formula	space group	case	theory	remark	result	experimental value
YGaN2	P-4m2	+0.75% biaxial strain in the (110) plane	PBEsol on HSE06 bands+SOC	-	hole mobility μh at room temperature (averaged over directions) 38.08 cm² V⁻¹ s⁻¹; in-plane averaged hole mobility μh (strained plane, T = 300 K) 43.91 cm² V⁻¹ s⁻¹; hole mobility μh normal to the plane of strain at room temperature 26.40 cm² V⁻¹ s⁻¹	-
TiSiC2	R3m	+2% axial strain in the [1-100] direction	PBEsol on HSE06 bands+SOC	-	hole mobility μh at room temperature (averaged over directions) 76.93 cm² V⁻¹ s⁻¹; hole mobility along the stress direction at room temperature 48.48 cm² V⁻¹ s⁻¹; average hole mobility perpendicular to the stress at room temperature 91.16 cm² V⁻¹ s⁻¹	-
cadmium sulphide (CdS)	P63/mmc	-	PBEsol on HSE06 bands+SOC	doubtful: the result may have an error that comes from the set-up or the analysis	hole mobility μh at room temperature (averaged over directions) 17.44 cm² V⁻¹ s⁻¹; basal-plane hole mobility at room temperature 20.26 cm² V⁻¹ s⁻¹; hole mobility along the c axis at room temperature 11.81 cm² V⁻¹ s⁻¹	CdS (P63mc): hole mobility = 15 cm²/(V s) (in the basal plane, 295 K, drift mobility, time of flight); CdS (hexagonal, P63mc): hole mobility = 50 cm²/(V s) (300 K, highest reported); CdS (wurtzite, P63mc): hole mobility = 50 cm²/(V s) (300 K)
ordered Ga0.5Al0.5P	P-4m2	biaxial ε∥ = -1%, (001) plane	PBEsol on HSE06 bands+SOC	-	hole mobility μh at room temperature (averaged over directions) 199.2 cm² V⁻¹ s⁻¹; in-plane averaged hole mobility μh (strained plane, T = 300 K) 205.4 cm² V⁻¹ s⁻¹; hole mobility μh normal to the plane of strain at room temperature 186.9 cm² V⁻¹ s⁻¹	-
B2PSb	R3m	+3% uniaxial strain along [0001]	PBEsol on HSE06 bands+SOC	doubtful	hole mobility μh at room temperature (averaged over directions) 2206 cm² V⁻¹ s⁻¹; hole mobility along the stress direction at room temperature 825.6 cm² V⁻¹ s⁻¹; average hole mobility perpendicular to the stress at room temperature 2896 cm² V⁻¹ s⁻¹	-
SrAlSiH	P3m1	-	PBEsol on HSE06 bands+SOC	-	hole mobility μh at room temperature (averaged over directions) 212.2 cm² V⁻¹ s⁻¹; basal-plane hole mobility at room temperature 238.4 cm² V⁻¹ s⁻¹; hole mobility along the c axis at room temperature 159.7 cm² V⁻¹ s⁻¹; in-plane averaged hole mobility μh (strained plane, T = 300 K) 238.4 cm² V⁻¹ s⁻¹; hole mobility μh normal to the plane of strain at room temperature 159.7 cm² V⁻¹ s⁻¹	-